According to r2SCAN, ordered Ba₁.₅Sr₀.₅Ag₂S₃ (space group Cm) has a volume per atom of 25.2 A^3/atom.

At the r2SCAN0 level, Al₂CuAgO₄ (space group P-6m2) shows a calculated min. direct gap of 4.375 eV.

At the r2SCAN+rVV10 level, SnPtS₂Se (space group C2/m) shows a volume per atom of 24.6 A^3/atom.

According to r2SCAN+D3(BJ), Ti₂ZrLuP₂ (space group I4mm) has a volume per atom of 16.8 A^3/atom.

At the r2SCAN level, InHf₂N (space group P6₃/mmc) (biaxially strained by +3% in the (11-20) plane) shows a lowest optical phonon frequency at Γ (imaginary shown as negative) of 45.83 cm⁻¹.

At the HSE06 level, 4H-Ge (under uniaxial strain of -2.4% in the [11-20] direction) shows a volume per atom of 22.6 A^3/atom. Measurements on unstrained Ge (Fd-3m) find a volume of 22.64 Å³/atom (298 K, diffraction).

At the PET-OMat-S (machine-learned potential) level, Ir3In2Al (space group P4/mmm) shows a volume per atom of 16.1 A^3/atom.

According to r2SCAN+rVV10, Fe₂Ca₃O₅ (space group Immm) has a formation energy per atom of -2.49 eV atom⁻¹.

At the PBEsol level, B1 TaC (ε_biax = -1.5% in the (110) plane, all other strains zero) shows an electronic density of states near the Fermi level (within about 0.2 eV) of 0.298 states/eV per atom, a ⟨v_F⟩ of 9.777 10⁵ m/s, an E_strained − E_unstrained of 12.97 meV per atom and an average in-plane stress (tensile positive) of -13.25 GPa.

According to HSE06, Ga₂Pt₂Ba (space group I4/mmm) (in the unit cell of BaAu₂Ga₂) has an electronic density of states near the Fermi level (within about 0.2 eV) of 0.462 states/eV per atom.

At the MS0 level, ordered Mg₀.₄Cd₀.₆Te (space group R3m) (ε_biax = -3% in the (10-10) plane, all other strains zero) shows a calculated energy band gap of 1.54 eV. Experimentally, Mg0.4Cd0.6Te (alloy, F-43m) has a band gap of 2.35 eV (film, 5 K).

At the r2SCAN level, MgCsH₂F (space group P4/mmm) shows a CBM effective mass of 0.41 m0.

According to HSE06, ReO3-type ZrCaF₆ (biaxially strained by +2.4% in the (001) plane) has a calculated min. direct gap of 9.077 eV.

According to HISS, BiAgBa (space group P6₃/mmc) has a calculated energy band gap of 0.17 eV.

At the rVV10 level, BiBr₃ (space group C2/m) (biaxially strained by +1% in the (001) plane) shows a lowest optical phonon frequency at Γ (imaginary shown as negative) of 32.64 cm⁻¹.

According to PET-OMAD-S (machine-learned potential), antifluorite K₂Se (space group Fm-3m) has a VRH shear modulus G of 7.73 GPa, a polycrystalline Young's modulus (Hill) of 19.98 GPa, an elastic stiffness coefficient c11 of 27.57 GPa, an elastic stiffness coefficient c12 of 10.27 GPa, an elastic stiffness coefficient c44 of 7.17 GPa and a maximum zone-centre vibrational frequency of the computational cell of 143.3 cm⁻¹.